MACE-MPA-0 (machine-learned potential) run on WC-type CrC finished: C44 = 101.9 GPa, Poisson's ratio from the Hill-averaged bulk and shear moduli = 0.311, polycrystalline longitudinal sound velocity = 8.397 km s⁻¹, v_t (polycrystal) = 4.394 km s⁻¹, Debye temperature (elastic) = 726.4 K
PBEsol run on hcp Y finished: lattice parameter a = 3.594 Å, length of lattice vector c = 5.590 Å, mass density = 4.722 g cm⁻³, avg. NN distance r_NN = 3.481 Å, distance from yttrium to the closest atom in its first coordination shell = 3.481 Å, first-shell Y bond distance (max.) = 3.594 Å; vs experiment: a = 3.648, c = 5.732 Å (literature value to which the La-Y film series was scaled), density 4.47 g/cm³ (hcp, 298 K)
PBE run on monoclinic SnPdAg₂ (Pm, no. 6), [001] axis strained uniaxially by -3% finished: V/N = 18.4 Å³ per atom
SevenNet-l3i5 (machine-learned potential) run on tetragonal BiHF₂ (P4/mmm, no. 123) finished: E_f = -1.43 eV per atom
PBEsol run on C, sheet, +1% biaxial strain in its plane (remark: doubtful: the pseudopotential, basis or grid may have caused an error) finished: E(ε) − E(0) = 5.421 meV atom⁻¹
r2SCAN run on tetragonal FeTiLa₂O₆ (P4/mmm, no. 123) (remark: doubtful: it includes the strain energy of another functional's geometry) finished: E_f = -3.17 eV per atom
PBE run on rhombohedral NbLi₂SbO₆ (R3, no. 146) finished: lattice parameter a = 5.185 Å, length of lattice vector c = 13.81 Å, mass density = 5.027 g cm⁻³, avg. NN distance r_NN = 1.977 Å
HSE03 run on rhombohedral SbInNi₂O₆ (R3, no. 146), ε_biax = +2% in the (0001) plane finished: calculated VBM–CBM gap = 2.25 eV